| Compound | Space group | measured | Method | Theoretical energy band gap [eV] |
|---|---|---|---|---|
| RbCu2Br3 | Pnma, orthorhombic | - | HSE06 | 3.42 |
| Li23Zr12N23 | R3, rhombohedral | - | HSE06 | 1.61 |
| MgPtAu4Sc2O8 | C2/m, monoclinic | - | r2SCAN | 1.05 |
| Ca3GeO | R-3m | Ca3GeO (Imma): band gap = 0.8 eV (powder, diffuse reflectance) | an optimally tuned hybrid with spin-orbit coupling | 1.20 |